DFT results

PtSnZr2S8 [C2/m, no. 12] by r2SCAN+D3(BJ) => V/N 21.9 A^3/atom
Li2GeO3 [Cmc21] by SevenNet-l3i5 (machine-learned potential) => V/N 11.1 A^3/atom [experimental value: volume = 10.66 Å³/atom (diffraction)]
ScCoSi [Pnma] by DFT-PBEsol => V/N 14.2 A^3/atom
Nb3TaN4 [P-6m2, no. 187] by SevenNet-0 (machine-learned potential) => V/N 10.9 A^3/atom
Ga2InAl5P6As2 [P1, no. 1] by GFN1-xTB (tight binding) => V/N 22.3 A^3/atom
TiZrO4 [Pmc21, no. 26] by WC => V/N 18.0 A^3/atom
In4CdMgO8 [F-43m, no. 216] by DFT-PBE => V/N 13.9 A^3/atom
NbZrHf3C3N2 [Imm2, no. 44] by PET-MAD-S 1.6 (machine-learned potential) => V/N 12.0 A^3/atom